First-principles data

Formula & Symmetry & System & Functional & Remark & Result & experiment \\
\hline
ordered In2Se2.5S0.5 & Cm, No. 8 & - & PET-MAD-S 1.6+D3(BJ) (machine-learned potential) & - & E_form -0.7 eV/atom & - \\
ringwoodite (Mg2SiO4) & - & -3% uniaxial strain along [111] & LDA & - & calculated energy gap 5.3 eV & unstrained Mg2SiO4 (forsterite, Pnma): band gap = 8.7 eV (300 K, normal-incidence specular reflectance) \\
InAl5As3P3 & P3m1, No. 156 & -3% biaxial strain in the (0001) plane, other dimensions held & r²SCAN+D3(BJ) & - & calculated direct band gap 1.886 eV & - \\
Ca2AuGa3 & Cm, No. 8 & -0.8% uniaxial strain along [001] & MACE-MPA-0 (machine-learned potential) & - & cell volume per atom 22 Å^3/atom & - \\
YZrAl6 & P-6m2, No. 187 & - & r²SCAN & doubtful & basal-plane resistivity due to electron-phonon scattering at 300 K 111.8 uOhm cm; c-axis ρe-ph at 300 K 27.73 uOhm cm; EPC constant λ 0.256; conduction-electron mean free path at 300 K 15.37 nm & - \\
KZrO3 & C2/m, No. 12 & - & MACE-MPA-0 (machine-learned potential) & - & compression modulus 94 GPa & - \\
YSc3Al2N6 & P2/m, No. 10 & - & rVV10 & - & electron effective mass m* 0.24 m_e & - \\
PbCd3S2Te2 & P3m1 & - & LDA & without LO-TO splitting & highest optical phonon frequency at Γ 261 cm-1 & - \\
LaO2 & C2/m, No. 12 & - & HSE12 & - & cell volume per atom 15 Å^3/atom & - \\
AlB4N3P2 & Imm2, No. 44 & - & GGA-PBEsol & - & unit-cell edge length a 2.981 Å; lattice constant b 14.79 Å; lattice parameter c 4.185 Å; density ρ 3.135 g/cm³; average nearest-neighbour interatomic distance 1.710 Å & - \\
Li2CdCl2Br2 & Cmmm & - & LDA & doubtful & hole effective mass mh* harmonically averaged over directions 0.741 m_e & - \\
WSi & P4/nmm, No. 129 & - & PET-OMAD-S (machine-learned potential) & - & cell volume per atom 14 Å^3/atom & - \\
Pb4SeS2Te & Pmmm & - & HSE06 & - & calculated direct band gap 0.553 eV & - \\
V2GaC & R-3m, No. 166 & - & r²SCAN & - & basal-plane resistivity due to electron-phonon scattering at 300 K 24.85 uOhm cm; c-axis ρe-ph at 300 K 24.63 uOhm cm; EPC constant λ 0.405; conduction-electron mean free path at 300 K 5.274 nm & - \\
ordered In0.75Ga0.25P & R-3m, No. 166 & - & HSE06 & - & calculated energy gap 0.0 eV & In0.75Ga0.25P (P63mc): band gap = 1.6 eV (nanostructure, 10 K, photoluminescence assigned to band-to-band emission) \\
TiCuPt & P63/mmc, No. 194 & - & r²SCAN+rVV10 & - & near-Fermi-level density of states (DOS, window half-width ≈ 0.2 eV) 0.714 states/eV per atom & - \\
CaMg2Ga2 & I4/mmm, No. 139 & - & LAK & - & near-Fermi-level density of states (DOS, window half-width ≈ 0.2 eV) 0.448 states/eV per atom & - \\
CaZnLaAg & P4mm & - & r²SCAN & - & cell volume per atom 26 Å^3/atom & - \\
Ba3Sr3O2S4 & Cm, No. 8 & - & r²SCAN+D3(BJ) & doubtful & electron effective mass m* 0.47 m_e & - \\
C54-TiSi2 & - & +1.6% biaxial strain in the (100) plane & GGA-PBEsol & - & ρ(300 K) 12 uOhm cm & unstrained TiSi2 (Fddd): resistivity = 15 μΩ cm (bulk) \\
Cu2CoHfSe4 & I-42m, No. 121 & - & HSE06 & doubtful: it includes the strain energy of another functional's geometry & E_form -0.7 eV/atom & - \\
Na3Ag3Sb2 & R-3m & +2% uniaxial strain along [0001] & HSE06 & - & strain averaged over the two transverse directions -0.408 % & - \\
MgB2GeO6 & R-3 & +4.5% biaxial strain in the (11-20) plane & GGA-PBEsol & - & energy difference ΔE with respect to the unstrained lattice 31.88 meV/atom; mean in-plane stress (negative in compression) 11.74 GPa & - \\
Mg5HgO6 & P-3m1, No. 164 & - & mTASK & doubtful & hole effective mass mh* harmonically averaged over directions 2.897 m_e & - \\
GaBN2 & P-4m2, No. 115 & - & LDA & doubtful: the cell and its end members may not have kept one structure & excess enthalpy over a mechanical mixture of F-43m BN and F-43m GaN 357.7 meV/atom & - \\
LuHfSbO6 & P312, No. 149 & - & r²SCAN+D3(BJ)-ATM & doubtful & hole effective mass mh* harmonically averaged over directions 1.537 m_e & - \\
K2SnH6 & Fm-3m, No. 225 & - & HSE06 & - & calculated energy gap 2.2 eV & - \\
NiCu4 & I4/m, No. 87 & +2.4% biaxial strain in the (001) plane, other dimensions held & EAM (force field) & - & energy difference ΔE with respect to the unstrained lattice 12.51 meV/atom; mean in-plane stress (negative in compression) 6.827 GPa & - \\
CaPt3Al2 & P6/mmm, No. 191 & - & r²SCAN+rVV10 & - & E_form -1.1 eV/atom & - \\
rhombohedral As2Te3 & - & -1.6% biaxial strain in the (0001) plane & rVV10 & - & energy difference ΔE with respect to the unstrained lattice 3.621 meV/atom; mean in-plane stress (negative in compression) -1.252 GPa & - \\
Hg2PCl2 & C2/m, No. 12 & - & HSE06 & - & calculated direct band gap 3.155 eV & - \\
BeZnTe2 & Pmc21, No. 26 & - & r²SCAN & - & calculated direct band gap 2.333 eV & - \\